compound & space group & case & theory & remark & result & experiment \\
\hline
Bi3SbTe6 & - & sheet & PBEsol & - & ionization potential 5.22 eV & - \\
CrSBr & Pmmn & - & r²SCAN+rVV10 & - & largest spin moment on one atom 2.779 μB & ordered moment = 3.09 μB (for Cr, at 1.8 K, by neutron diffraction, on a powder) \\
post-perovskite calcium iridate & - & - & PBEsol & - & density of states within about 0.4 eV of the Fermi level 0.498 states/eV per atom & - \\
ordered YbSe0.75S0.25 & Pm-3m & - & r2SCAN & - & transverse speed of sound in a polycrystal 2.349 km/s; elastic Debye temperature 267.7 K & - \\
Cu-Au-In compound CuAuIn2 & Cmmm & - & PBE & - & density 9.432 g/cm³; mean distance to the nearest neighbour 2.802 Å; lattice constant a 5.706 Å; lattice constant b 9.613 Å; lattice constant c 9.439 Å; mean distance from Cu to its 10 nearest neighbours 2.829 Å & - \\
ordered Ge1.5Si1.5N4 & Imm2 & aluminum replacing germanium (4-fold site), substitution level 1/6 & PBEsol & - & substitution energy -0.69 eV & - \\
ordered WS1.5Se0.5 & Pmc21 & two-dimensional crystal, 2 layers thick & rev-vdW-DF2 & doubtful & ionization potential 5.73 eV & - \\
tetragonal zirconia(100) slab & - & 5.4 Å thick film & HSE06@PBE & - & calculated smallest direct gap 4.511 eV & ZrO2 (tetragonal, P42/nmc): smallest direct gap = 5.87 eV (film, nanostructure, 5 nm layers in Al2O3 nanolaminate, Al2O3 absorption subtracted, optical transmission and reflection) \\
NbSnS2 & P63/mmc & - & PBE+rVV10L & doubtful & density of states within about 0.4 eV of the Fermi level 0.319 states/eV per atom & - \\
BiSbSeTe2 & R3m & two-dimensional crystal, 1L & PBE+D3(BJ) & doubtful & ionization potential 5.15 eV & - \\
ordered Sn0.25Si0.75C & P3m1 & neutral tin-on-silicon antisite defect (site 1 of 3), vs. pure elements, 32 atoms/cell & r2SCAN & doubtful: it includes the strain energy of another functional's geometry & formation energy 2.61 eV & - \\
Si & P-1 & neutral Li interstitial, 32-atom cell & PBEsol & - & largest shift of a host atom 0.077 Å & - \\
ordered Ge0.5Si0.5O2(100) slab & Cmmm & 6.1 Å thick film & PBE0@PBE & - & ionization potential 9.97 eV & - \\
SnSi2Ge3 & P3m1 & - & PET-OMAD-S (machine-learned potential) & - & lowest optical phonon at the zone centre (negative if imaginary) 40.32 cm⁻¹ & - \\
ordered In0.5Ga0.5S0.5Se0.5 & P-6m2 & - & r²SCAN+D4 & - & calculated widest gap near the Fermi level 1.005 eV; calculated gap between filled and empty levels 1.005 eV & - \\
InGa2P2Sb(11-20) slab & P3m1 & 4.1 Å thick film & PBEsol & - & mean distance to the nearest neighbour 2.392 Å; distance between the film's outermost nuclei 3.312 Å; shortest distance between two atoms 2.286 Å & - \\